NdYSc2O6 [P21/m] by r²SCAN (remark: 4f levels left out) => calculated minimum vertical gap between the valence and conduction bands 4.92 eV
ScCa₄AsS₄ [I4/mmm] by HSE06 => calculated minimum vertical gap between the valence and conduction bands 0.65 eV
PtGd₃Sr₆Ba₃NaTe₁₂ [P1] by HSE06 => calculated minimum vertical gap between the valence and conduction bands 0.61 eV
La2TbTiO6 [P21/m] by r2SCAN+U (remark: 4f levels left out) => calculated minimum vertical gap between the valence and conduction bands 1.81 eV
Sn2VO6 [C2/m] by r2SCAN+U+rVV10 => calculated minimum vertical gap between the valence and conduction bands 1.12 eV
Ni₃HgO₄ [P3̄m1] by r2SCANh => calculated minimum vertical gap between the valence and conduction bands 1.42 eV, ρ 8.55 g/cm³, ΔE vs. competing phases 29 meV per atom
Mn2SiO5 [C2/c] by r²SCAN => calculated minimum vertical gap between the valence and conduction bands 0.77 eV
YbFeO3 [R3c] by HSE06 => calculated minimum vertical gap between the valence and conduction bands 3.94 eV; vs experimental value: YbFeO3 (orthorhombic, Pnma): optical gap 2.1 eV
AlIrZrMg [F4̄3m] by HSE06 => calculated minimum vertical gap between the valence and conduction bands 1.98 eV, calculated fundamental gap including spin–orbit effects 1.45 eV
pyrite-type PtN₂ by HSE06 => calculated minimum vertical gap between the valence and conduction bands 2.74 eV
Co₂Fe₆VO₂₀P₃ [P1] by r2SCAN+U => calculated minimum vertical gap between the valence and conduction bands 1.21 eV
Rh₂S₃ [R3̄] by HSE06 => calculated minimum vertical gap between the valence and conduction bands 0.96 eV; vs experimental value: Rh2S3 (Pbcn): band gap 0.8 eV (300 K, thermal activation)
Ir₂Ni₂Ca₃SrO₁₂ [Pnn2] by HSE06 => calculated minimum vertical gap between the valence and conduction bands 1.83 eV
SiBCP [R3m] by HSE06 => calculated minimum vertical gap between the valence and conduction bands 3.39 eV
Ag₃B₇O₁₃Cl [F4̄3c] by HSE06 => calculated minimum vertical gap between the valence and conduction bands 1.90 eV, ρ 4.58 g/cm³
Fe2P-type HfO₂, spin polarization neglected by r²SCAN => calculated minimum vertical gap between the valence and conduction bands 2.67 eV; vs experimental value: HfO2 (monoclinic, P21/c): smallest direct gap 5.61 eV (powder, 300 K, diffuse reflectance)
Be₃CaO₄ [Pca2₁] by r²SCAN => calculated minimum vertical gap between the valence and conduction bands 4.79 eV
AlK₂SiB₆ [R3m] by HSE06 => calculated minimum vertical gap between the valence and conduction bands 1.00 eV
TbH3 [C2/m] by HSE06 (remark: 4f levels left out) => calculated minimum vertical gap between the valence and conduction bands 1.91 eV
Bi₂AgSbO₆ [P1̄] by r2SCAN+rVV10 => calculated minimum vertical gap between the valence and conduction bands 2.21 eV
Ca6ZrSi4 [P-43m] by HSE06 => calculated minimum vertical gap between the valence and conduction bands 1.44 eV
Ta₂Mn₂Ba₃O₁₂ [Pn3̄m] by r2SCAN+U => calculated minimum vertical gap between the valence and conduction bands 1.81 eV
SrAlC2 [R-3m] by HSE06 => calculated minimum vertical gap between the valence and conduction bands 2.21 eV
Li2Cu3O4 [C2/m] by r2SCAN+U => calculated minimum vertical gap between the valence and conduction bands 1.27 eV
Cd2Sc2O5 [P-3] by r²SCAN => calculated minimum vertical gap between the valence and conduction bands 2.12 eV
SnNiLa₂S₆ [P2₁/c] by r2SCAN+rVV10 => calculated minimum vertical gap between the valence and conduction bands 1.04 eV
AcThPO2 [P3m1] by HSE06 => calculated minimum vertical gap between the valence and conduction bands 2.44 eV
Ba4BiSbTe [I212121] by optB86b-vdW => calculated minimum vertical gap between the valence and conduction bands 0.94 eV
Sc₅Gd₃O₁₂ [Ia3̄d] by HSE06 => calculated minimum vertical gap between the valence and conduction bands 5.57 eV
SrTiF6 [I4/m] by HSE06 => calculated minimum vertical gap between the valence and conduction bands 7.17 eV
Cu5O4 [Cmmm] by r2SCAN+U => calculated minimum vertical gap between the valence and conduction bands 0.98 eV
RuGaO₄ [I4₁md] by r2SCANh => calculated minimum vertical gap between the valence and conduction bands 1.22 eV, ρ 6.36 g/cm³, ΔE vs. competing phases 15 meV per atom